Simulation summary

Calculations on YCu₄Al [F4̄3m] (cell parameters taken from ScCu₄Al) with MS2 yield a density of states within about 0.2 eV of the Fermi level of 0.139 states/eV per atom.
With PBEsol, we obtain for Ta₂GaB [R3m] a formation energy of -0.49 eV/atom.
Calculations on V₂Ni₄Al₃Ga₃ [I4/mmm] with PBEsol yield a volume of 12.4 Å³/atom.
With HSE06, we obtain for Tl₂PdCl₃Br [Amm2] (uniaxial strain ε = -1.6% along [001]) a calculated smallest direct gap of 2.637 eV.
With MACE-MPA-0 (machine-learned potential), we obtain for NbNiB [P6̄2m] a volume of 11.1 Å³/atom. In the lab, NbNiB (Cmcm) shows a volume of 11.41 Å³/atom (diffraction).
Calculations on Hf₂SnVSe₈ [P3m1] with LDA yield a density of states within about 0.4 eV of the Fermi level of 0.324 states/eV per atom, a spin polarisation near the Fermi level of 60.51 % and a largest spin moment on one atom of 1.444 μB.
Calculations on Pt₄Cu [I4/m] with PBEsol yield a bulk modulus of 264 GPa.
With PBEsol, we obtain for NaLi3O2 [Pn-3m] a volume of 10.0 Å³/atom.
Calculations on MgCdZn₂O₄ [I4̄m2] with PBEsol+D3(BJ) (remark: doubtful: the gap is so narrow that the bands may be inverted) yield a hole mass (harmonic mean over directions) of 0.668 m_e.
With HSE06, we obtain for Ca₂AuBi [Fm3̄m] (-0.75% isotropic strain within the (001) plane) an energy relative to the unstrained cell of 1.047 meV/atom and a mean in-plane stress, positive in tension of -0.819 GPa.
With CAM-B3LYP, we obtain for BeAg₂SnTe₄ [I4̄] a volume of 30.8 Å³/atom.
Calculations on Li₂HgBr₂I₂ [P1] with PBEsol yield a hole mass (harmonic mean over directions) of 0.830 m_e, a shear modulus (Hill average) of 4.91 GPa, a Young's modulus (Hill average) of 12.96 GPa, a Poisson's ratio (Hill average) of 0.320 and a longitudinal speed of sound in a polycrystal of 1.991 km/s.
With PBEsol, we obtain for Cu₂PtAl₃ [Cmmm] (remark: without LO-TO splitting) a highest zone-center phonon of 350 cm-1.
With HISS, we obtain for Co₃Si [Pm3̄m] a calculated band gap of 0.00 eV. Experiment gives Co3Si (phase not stated) a band gap of 0 eV (metallic, no gap).
With EAM (force field), we obtain for FeCoPt2Ni4 [C222] a volume of 11.6 Å³/atom.
Calculations on SrCdO2 [P3121] with PBEsol0+SOC yield a calculated band gap of 3.55 eV.
With OFR2, we obtain for Ti3Mo2Cu [P4/mmm] a density of states within about 0.2 eV of the Fermi level of 1.108 states/eV per atom.
Calculations on Ni₂Al₃ [P6₃/mmc] with HSE06 yield a density of states within about 0.2 eV of the Fermi level of 0.328 states/eV per atom.
Calculations on half-Heusler ZrCoSb with PBEsol+U yield a volume of 17.8 Å³/atom.
With HSEsol, we obtain for Re2CoZn [P4mm] a density of states within about 0.2 eV of the Fermi level of 0.363 states/eV per atom, a spin polarisation near the Fermi level of 16.21 % and a largest spin moment on one atom of 1.937 μB.
Calculations on VCo3 [Pm-3m] with SevenNet-0 (machine-learned potential) (remark: without LO-TO splitting) yield a highest zone-center phonon of 240 cm-1.
With HISS, we obtain for Au5Se [P-62m] a density of states within about 0.2 eV of the Fermi level of 0.121 states/eV per atom.
Calculations on orthorhombic BaSi2 [Pnma] (+0.8% biaxial strain in the (010) plane) with HSE06 yield a calculated band gap of 1.41 eV. As measured, unstrained BaSi2 (orthorhombic BaSi2 type, Pnma) has a band gap of 1.3 eV (300 K, indirect).
With PBEsol, we obtain for VRh [Pmma] a volume of 13.2 Å³/atom. In experiments on VRh (P4/mmm), the volume is 13.58 Å³/atom (diffraction).
Calculations on MgPtCuTl [F4̄3m] with HSE06 (remark: without LO-TO splitting) yield a highest zone-center phonon of 232 cm-1.
Calculations on V₃Cu₂ [I4/mmm] with vdW-DF2 yield a density of states within about 0.2 eV of the Fermi level of 0.775 states/eV per atom.
Calculations on BaSrCa2S8 [P2] with MACE-MPA-0 (machine-learned potential) yield a shear modulus (Hill average) of 12.66 GPa, a Young's modulus (Hill average) of 34.41 GPa, a highest zone-centre vibration of the computed cell of 466.0 cm⁻¹, an energy of mixing from SrCaS4 and BaCaS4 in the P2/c structure of 4.706 meV/atom, a Poisson's ratio (Hill average) of 0.359 and a longitudinal speed of sound in a polycrystal of 4.384 km/s.
Calculations on ScRhAu2 [P4/mmm] with PBEsol yield a calculated band gap of 0.00 eV.
With PET-OMAD-S (machine-learned potential), we obtain for In₆ZnGeN₈ [P4̄2m] a volume of 14.5 Å³/atom.
With PET-MAD-S 1.6+D3(BJ) (machine-learned potential), we obtain for BeZn₂Te₃ [P3m1] (under an applied pressure of 0.5 GPa) a volume of 25.8 Å³/atom.
Calculations on YTiWIr₂ [I4̄m2] with PBEsol (remark: without LO-TO splitting) yield a highest zone-center phonon of 285 cm-1.
With PBEsol, we obtain for MgAl₂B₆ [P6/mmm] a bulk modulus of 182 GPa.